HSE06+D3 gives FIO2 in Cc (remark: doubtful: two programs disagree under rev-vdW-DF2) a calculated band gap of 4.45 eV.
r2SCAN predicts that Cu2Sn3ZnO6 (copper tin zinc oxide) in P4mm (fixed Cd2Sn3ZnO6 cell) has a calculated band gap of 0.00 eV.
HSE06 gives the Co-Pt-Al compound Co2PtAl3 in P4/mmm a calculated band gap of 0.00 eV.
GLLB-SC gives PbSnTe2 in P-1 (C2/m order) a calculated band gap of 0.67 eV.
SG4 predicts that La4Al2O (lanthanum aluminum oxide) in I4/mmm (under +3.6% shear between [110] and [001]) has a calculated band gap of 0.00 eV.
v2-sregTM predicts that C2SiSnTi4 in P-6m2 (under uniaxial strain of -0.5% in the [11-20] direction) has a calculated band gap of 0.00 eV.
PBEsol gives InGaWO6 (indium gallium tungsten oxide) in P-31c (under uniaxial strain of -0.5% in the [0001] direction) a calculated band gap of 2.57 eV.
HSE06 predicts that Pb5S5SeSn in Pm (remark: doubtful: the cell may not be fully relaxed) has a calculated band gap of 0.48 eV.
HSE06 predicts that the Mo-Al compound MoAl12 in Im-3 has a calculated band gap of 0.00 eV.
HSE06 gives LuV2O6 in C2/m a calculated band gap of 0.00 eV.
LDA predicts that HfPtS3Te in P3m1 has a calculated band gap of 0.00 eV.
As measured, Al0.5Ga1.5O3 (alloy, monoclinic beta, C2/m) has a band gap of 5.15 eV (film, XPS energy loss onset). PBEsol predicts that AlGa3O6 (aluminum gallium oxide) in R3 has a calculated band gap of 3.29 eV.
r2SCAN gives PbZnS2O8 in P-3 a calculated band gap of 5.24 eV.
r2SCAN gives Ge5Se7Sn2 in R-3m a calculated band gap of 0.00 eV.
HSE06@PBE gives La4O4S3Se in Cm a calculated band gap of 2.11 eV.
HSE06 gives Cd3Mg3Se2Te4 in Cm a calculated band gap of 2.23 eV.
r2SCAN predicts that Cd5OSe4 in I-4m2 has a calculated band gap of 0.76 eV.
SG4 predicts that the Au-Ag-Sn compound Au8AgSn2 in C2/m (under uniaxial strain of -1.5% in the [100] direction) has a calculated band gap of 0.00 eV.
HISS gives C4H6N4O3S2 in P-1 (under 3 GPa pressure) a calculated band gap of 4.79 eV.
HSE06 gives BeSSe2Zn2 in Imm2 a calculated band gap of 3.13 eV.
HSE06 gives CGe2Pb3 in P-4m2 a calculated band gap of 0.00 eV.
r2SCAN predicts that Ba2Cl2O2Zn in C2/m (fixed Sr2ZnO2Cl2 cell) (remark: doubtful: two programs disagree under PBEsol) has a calculated band gap of 4.61 eV.
DD-RSH-CAM predicts that KNbO3 (potassium niobium oxide) in P4mm (under biaxial strain of +1% in the (110) plane) has a calculated band gap of 3.81 eV.
HSE06+D3 predicts that As2C2F12N2Te4 in P2_1/c has a calculated band gap of 2.21 eV.
When ScAs (Fm-3m) is measured, the band gap is 0 eV (metallic, no gap). rSCAN gives CsCl-type ScAs in Pm-3m a calculated band gap of 0.00 eV.
In the lab, unstrained Ge2In2O7 (C2/m) shows a band gap of 4.43 eV. PBE0-1/3 predicts that thortveitite-type Ge2In2O7 (-3.6% biaxial (100) strain at constant perpendicular cell length) has a calculated band gap of 5.93 eV.
HSE06 predicts that the Li-Cd-Sn compound Li2CdSn in F-43m has a calculated band gap of 0.00 eV.
HSE06 predicts that Mg4ZnS5 (magnesium zinc sulfide) in R3m (under uniaxial strain of +0.75% in the [11-20] direction) has a calculated band gap of 3.87 eV.
HSE12 predicts that Hf2ZrN2 in R3m has a calculated band gap of 0.00 eV.
HSE06 predicts that the Mn-Ir-Pt compound MnIrPt6 in I4/mmm (+2.4% biaxial (001) strain at constant perpendicular cell length) has a calculated band gap of 0.00 eV.
PBEsol+D3(BJ) predicts that Al3As6In4N in R3m (+4.5% biaxial (0001) strain at constant perpendicular cell length) has a calculated band gap of 0.00 eV.
HSE06+D3(BJ) gives γ-SeO2 in Pmc21 (-3% biaxial strain in the (001) plane) a calculated band gap of 5.21 eV.